Computed values

| Formula | Space group | Case | Theory | Cell volume per atom [Å3/atom] | experiment |
|---|---|---|---|---|---|
| Hg₇Mn₃F₂₀ | R3̄m | - | r2SCAN+U | 13.5 | - |
| Pb₃(IO₃)₂F₄ | C2/m | - | r2SCAN+rVV10 | 17.5 | - |
| K₂CrCl₄F₂ | C2/m | - | r2SCAN+U | 23.1 | - |
| SiO₂ | Fdd2 | - | PBE | 13.7 | SiO2 (P3121): volume 12.58 Å³/atom (diffraction) |
| Al₉O₃N₇ | R3m | - | r2SCAN | 10.0 | - |
| La₂MoO₆ | C2/c | - | r2SCAN | 13.6 | La2MoO6 (I-42m): volume 14.85 Å³/atom (diffraction) |
| Ca5Sb3 | P63/mcm | - | PBE | 31.1 | volume 31.02 Å³/atom (diffraction) |
| K₂Ge₄O₉ | P6₃/m | - | r2SCAN | 13.8 | K2Ge4O9 (P-3c1): volume 13.23 Å³/atom (295 K, diffraction) |
| V₂OCl₂ | Fddd | - | r2SCAN+U | 17.1 | - |
| PaN₂ | C2/m | - | PBEsol | 12.9 | - |
| Zr₈Mo₄O₁₅(O₂)(PO₄)₈ | P1 | - | HSE06 | 16.4 | - |
| TeI6 | P21/m | - | r2SCAN+rVV10 | 46.8 | - |
| T2-Mo₅SiB₂ | - | - | r2SCAN | 12.6 | volume 12.47 Å³/atom (diffraction) |
| CsCl-type TmIn | - | - | PBE | 25.8 | volume 26.14 Å³/atom (diffraction) |
| BaRuSi | P4/nmm | - | r2SCAN+rVV10 | 28.9 | - |
| ordered PbTe₀.₅S₀.₅ | R3̄m | - | PBE | 31.0 | - |
| Mg2Ni3O6(OH)4 | P1 | no spin | r2SCAN | 7.8 | - |
| PbThF₆ | Pmc2₁ | - | r2SCAN+rVV10 | 13.7 | - |
| TiFe₆Co₃ | P4/mmm | - | PBE | 11.9 | - |
| NdInTe2 | Fd-3m | no spin | PBE | 36.1 | - |
| cubic Na₃PS₄ | - | - | r2SCAN | 21.2 | Na3PS4 (P-421c): volume 21.44 Å³/atom (300 K, diffraction) |
| γ-MnO(OH) | - | - | r2SCAN+rVV10 | 8.3 | volume 8.45 Å³/atom (diffraction) |
| YMnAl | P4/nmm | - | r2SCAN | 21.8 | - |
| WSI | F4̄3m | - | r2SCAN+rVV10 | 23.2 | - |